{"compound": "LaCu2", "space_group": "P6/mmm, no. 191", "method": "PBEsol", "average volume per atom [Å³/atom]": 20, "lab value": "volume 20.81 Å³/atom (diffraction)"}
{"compound": "Ge2SiN4", "space_group": "P21/m", "method": "PET-MAD-S 1.6 (machine-learned potential)", "average volume per atom [Å³/atom]": 12}
{"compound": "nickel monoboride", "space_group": "Pnma, no. 62", "method": "PET-OMat-S (machine-learned potential)", "average volume per atom [Å³/atom]": 8, "lab value": "NiB (Cmcm): volume 8.02 Å³/atom (diffraction)"}
{"compound": "RhPtO4", "space_group": "Pmmm, no. 47", "method": "MACE-MPA-0 (machine-learned potential)", "average volume per atom [Å³/atom]": 11}
{"compound": "Sc3In2N5", "space_group": "I4/mmm", "method": "r2SCAN", "average volume per atom [Å³/atom]": 12}
{"compound": "Li9BiSb2", "space_group": "Immm, no. 71", "method": "PBEsol", "average volume per atom [Å³/atom]": 18}
{"compound": "WCSe", "space_group": "Pmn2_1, no. 31", "method": "PBE+D3(BJ)", "average volume per atom [Å³/atom]": 15}
{"compound": "AlIn3P4", "space_group": "P-43m, no. 215", "method": "PET-OMat-S (machine-learned potential)", "average volume per atom [Å³/atom]": 25}
{"compound": "InAlAsSb", "space_group": "R3m, no. 160", "method": "SevenNet-l3i5 (machine-learned potential)", "average volume per atom [Å³/atom]": 30}
{"compound": "chalcopyrite AgGaS2", "space_group": "I-42d", "method": "PBE", "average volume per atom [Å³/atom]": 22, "lab value": "volume 21.30 Å³/atom (diffraction)"}
{"compound": "Co4Sb3AsS4", "space_group": "R3, no. 146", "method": "PET-OMat-S+D3(BJ) (machine-learned potential)", "average volume per atom [Å³/atom]": 16}
{"compound": "WMoSe2S2", "space_group": "P3m1, no. 156", "method": "MACE-MPA-0+D3(BJ) (machine-learned potential)", "average volume per atom [Å³/atom]": 19}
{"compound": "lithium bismuthate", "space_group": "R-3c, no. 167", "method": "PBE", "average volume per atom [Å³/atom]": 12}
{"compound": "Cd5Hg3SSeTe6", "space_group": "P1, no. 1", "method": "PBE", "average volume per atom [Å³/atom]": 34}
{"compound": "Sc2Ge2Se5", "space_group": "P-3m1", "method": "LDA", "average volume per atom [Å³/atom]": 22}
{"compound": "L10 CoPt", "space_group": "P4/mmm", "method": "PBE", "average volume per atom [Å³/atom]": 14, "lab value": "volume 13.34 Å³/atom (diffraction)"}
{"compound": "magnesium titanate", "space_group": "P4mm, no. 99", "method": "MACE-MPA-0 (machine-learned potential)", "average volume per atom [Å³/atom]": 13, "lab value": "MgTiO3 (R-3): volume 10.25 Å³/atom (diffraction)"}
{"compound": "VMn7N2", "space_group": "P4/mmm, no. 123", "method": "MACE-MPA-0 (machine-learned potential)", "average volume per atom [Å³/atom]": 11}
{"compound": "Y4AgHg2In", "space_group": "R-3m", "method": "PET-MAD-S 1.6 (machine-learned potential)", "average volume per atom [Å³/atom]": 25}
{"compound": "Mg3Al2N4", "space_group": "C2/c, no. 15", "method": "PET-OMAD-S+D3(BJ) (machine-learned potential)", "average volume per atom [Å³/atom]": 11}
{"compound": "inverse Heusler Mn2RuSi", "method": "PBE", "remark": "doubtful", "average volume per atom [Å³/atom]": 12}
{"compound": "Sn2PtSSe5", "space_group": "Cm", "method": "SevenNet-l3i5+D3(BJ) (machine-learned potential)", "average volume per atom [Å³/atom]": 23}
{"compound": "Pb5S4Se", "space_group": "Immm, no. 71", "method": "PET-OMAD-S (machine-learned potential)", "average volume per atom [Å³/atom]": 26}
{"compound": "SnGe3", "space_group": "P3m1, no. 156", "method": "LDA", "average volume per atom [Å³/atom]": 25}
{"compound": "B4N3P", "space_group": "R-3m", "method": "PET-MAD-S 1.6+D3(BJ) (machine-learned potential)", "average volume per atom [Å³/atom]": 11}
{"compound": "ZrTiSi2", "space_group": "Pmn21", "method": "PBEsol", "average volume per atom [Å³/atom]": 16}
{"compound": "MgZnO2", "space_group": "P3m1, no. 156", "method": "rigid-ion Morse (force field)", "average volume per atom [Å³/atom]": 12}
{"compound": "Cd3ZnS2Se2", "space_group": "Cmm2, no. 35", "method": "MACE-MPA-0+D3(BJ) (machine-learned potential)", "average volume per atom [Å³/atom]": 25}
{"compound": "TiNbRu2", "space_group": "P4/mmm, no. 123", "method": "PET-OMat-S (machine-learned potential)", "average volume per atom [Å³/atom]": 15}
{"compound": "Cd2Zn6S6TeSe", "space_group": "Pm, no. 6", "method": "BLYP+D3", "average volume per atom [Å³/atom]": 23}
{"compound": "InGaAs2", "space_group": "P3m1, no. 156", "method": "MACE-MPA-0 (machine-learned potential)", "average volume per atom [Å³/atom]": 27}
{"compound": "manganese titanate-II", "method": "rigid-ion Morse (force field)", "remark": "not the ground state", "average volume per atom [Å³/atom]": 11, "lab value": "MnTiO3 (R-3): volume 10.89 Å³/atom (diffraction)"}